Calculated properties

rock-salt PbTe (Fm-3m)
functional: SevenNet-l3i5 (machine-learned potential)
V/N: 35.4 Å³/atom
experiment: volume = 33.60 Å³/atom (diffraction)

ZrW3Si8 (Cm)
functional: DFT (PBEsol)
V/N: 14.4 Å³/atom

ordered Ga0.2In0.8P0.8As0.2 (R3m)
functional: DFT (PBEsol)
V/N: 24.9 Å³/atom

thortveitite-type Mg2As2O7 (C2/m), +3% biaxial strain in the (010) plane
functional: DFT (PBEsol)
V/N: 12.4 Å³/atom
experiment: unstrained Mg2As2O7 (C2/m): volume = 11.77 Å³/atom (diffraction)

Ti7C3N4 (I4mm)
functional: GFN1-xTB (tight binding)
V/N: 9.5 Å³/atom

GeO2 (C2221)
functional: DFT (PBEsol)
V/N: 16.3 Å³/atom
experiment: GeO2 (P42/mnm): volume = 9.26 Å³/atom (diffraction)

LaAgOS (P3m1)
functional: DFT (PBEsol)
V/N: 21.4 Å³/atom
experiment: LaAgOS (P4/nmm): volume = 18.74 Å³/atom (diffraction)

Pt3Pd2Ni3Si4 (Pm), +1% uniaxial strain along [001]
functional: MACE-MPA-0 (machine-learned potential)
V/N: 13.5 Å³/atom

ScIn2GaN4 (P3m1), at 7.5 GPa
functional: DFT (PBE)
V/N: 13.9 Å³/atom

Co2TaO4 (Imma)
functional: PET-OMat-S (machine-learned potential)
V/N: 11.6 Å³/atom

AlTaN2O (C2/m)
functional: SevenNet-l3i5 (machine-learned potential)
V/N: 12.0 Å³/atom

α-GaN
functional: PBEsol+D3(BJ)
V/N: 11.3 Å³/atom
experiment: volume = 11.52 Å³/atom (diffraction)

LiPtF6 (R-3)
functional: revTPSS
V/N: 12.7 Å³/atom

ordered PdTe0.5Se1.5 (Pc), under biaxial strain of -4.5% in the (001) plane
functional: rev-vdW-DF2
V/N: 21.8 Å³/atom

HfNi3 (R-3m)
functional: DFT (PBEsol)
V/N: 12.4 Å³/atom

ordered W0.5Mo0.5O3 (P21)
functional: DFT (PBEsol)
V/N: 13.8 Å³/atom

WMoN2 (Cc)
functional: DFT (PBEsol)
V/N: 9.9 Å³/atom

BaAl2ZrO6 (P4/mmm), at 10 GPa
functional: rigid-ion Morse (force field)
V/N: 10.1 Å³/atom

Rb2NiTe2 (Immm)
functional: DFT-LDA
V/N: 31.4 Å³/atom

BaSnZr2O6 (Pmm2), under biaxial strain of -3.6% in the (010) plane
functional: DFT (PBE)
V/N: 14.4 Å³/atom

MgGeO3 (C2/m), under biaxial strain of -3% in the (001) plane
functional: SevenNet-l3i5 (machine-learned potential)
V/N: 10.3 Å³/atom
experiment: unstrained MgGeO3 (C2/c): volume = 10.88 Å³/atom (293 K, diffraction)

MgCd4SSe4 (Imm2)
functional: DFT (PBEsol)
V/N: 27.0 Å³/atom

WCo2 (Fd-3m)
functional: DFT (PBE)
remark: doubtful
V/N: 12.0 Å³/atom

W2Mo (P-3m1), -1.5% biaxial strain in the (0001) plane
functional: EAM (force field)
V/N: 15.6 Å³/atom